Crystal & Space group & System & Functional & Remark & Result & experiment \\
\hline
LiFeP & P4/nmm & -1.5% uniaxial strain along [001] & LDA (VWN) & - & theoretical electronic band gap 0.00 eV & - \\
WSi2 & Fm-3m & - & WC & - & atomic volume 16.7 Å3/atom & WSi2 (I4/mmm): volume 13.48 Å³/atom (diffraction) \\
cubic Pt2ZrLi & Fm-3m & - & PET-OMAD-S (machine-learned potential) & without LO-TO splitting & maximum zone-center phonon frequency (no LO-TO splitting) 376 1/cm & - \\
orthorhombic MoW4V3Zr2 & Cmm2 & +3% axial strain in the [010] direction & MACE-MPA-0 (machine-learned potential) & - & total energy per atom referenced to zero strain 10.22 meV atom⁻¹; uniaxial normal stress (compression negative) 6.813 GPa & - \\